DFT results

At the PBEsol level, RuScSi (P-62m) shows an incompressibility of 172 GPa.
According to r²SCAN, CaIrO3 (Cmcm) has an incompressibility of 180 GPa. In the lab, it shows a bulk modulus of 180.2 GPa (powder, in situ x-ray diffraction under pressure).
At the r²SCAN level, ThSc₂CsTe₂ (P-3m1) shows an incompressibility of 35 GPa.
According to r²SCAN, Sc2GeC (P63/mmc) has an incompressibility of 109 GPa.
At the PBEsol level, SnPtY (F-43m) shows an incompressibility of 105 GPa.
According to r²SCAN, Pt₄Ni₉SiTe₂₅ (P3) has an incompressibility of 42 GPa.
According to r2SCAN+U, V₂AuO₆ (P-1) has an incompressibility of 32 GPa.
At the r2SCAN+rVV10 level, SrO₂ (I4/mmm) shows an incompressibility of 92 GPa.
At the r²SCAN level, Na₂SrMgP₂O₈ (C2/c) shows an incompressibility of 90 GPa.
According to r²SCAN, AlReO4 (P2/c) has an incompressibility of 260 GPa.
According to r²SCAN, Nb₆Sc₅ZnO₂₄ (P1) has an incompressibility of 172 GPa.
According to r²SCAN, MgNi2O3(O2) (Cmcm) has an incompressibility of 82 GPa.
At the r²SCAN level, TaTi₂O₃ (P-62m) shows an incompressibility of 226 GPa.
At the PBEsol level, Ru₃Pr₂Ge₅ (P4/mnc) shows an incompressibility of 144 GPa.
According to r2SCAN+U, Ca6VMo5O24 (P-1) has an incompressibility of 79 GPa.
According to r2SCAN+rVV10, Cs2Rb2CaIn2As4 (Pccm) has an incompressibility of 18 GPa.
According to r²SCAN, Sc₃O (P6₃22) has an incompressibility of 92 GPa.
According to r2SCAN+rVV10, LiKO (P4/nmm) has an incompressibility of 50 GPa.
According to r2SCAN+rVV10, CuHg3Be3AlTe8 (P-4) has an incompressibility of 53 GPa.
At the r2SCAN+D4 level, TiGaTe₃Cl (P-3m1) shows an incompressibility of 22 GPa.
According to r²SCAN, Sc₃Lu₃Gd₁₀O₂₄ (R3) has an incompressibility of 149 GPa.
At the r²SCAN level, ordered K₁.₂Li₀.₈BaMgH₆ (P1) shows an incompressibility of 28 GPa.
At the r²SCAN level, NbZrSi (P4/nmm) shows an incompressibility of 158 GPa.
According to r²SCAN, Rh₄Sb₃Te₅ (R3) has an incompressibility of 109 GPa.
At the r2SCAN+U level, FeOF (P2/m) shows an incompressibility of 148 GPa.
At the r2SCAN+rVV10 level, In₄Ni₃Cs (R-3m) shows an incompressibility of 35 GPa.
According to r2SCAN+rVV10, Be₂MgTe₃ (Cmc2₁) has an incompressibility of 52 GPa.
At the r²SCAN level, Ag7ZnMnGa7O8S8 (P1) shows an incompressibility of 57 GPa.
At the r²SCAN level, TaTiGdO₆ (Pna2₁) shows an incompressibility of 191 GPa.
At the r²SCAN level, Tc₅Si₃ (I4/mcm) shows an incompressibility of 282 GPa.
At the r²SCAN level, ZnTe (F-43m) shows an incompressibility of 50 GPa. Experiment gives it a bulk modulus of 50.9 GPa.
According to r²SCAN, Fe₃LaSi₂ (P6/mmm) has an incompressibility of 112 GPa.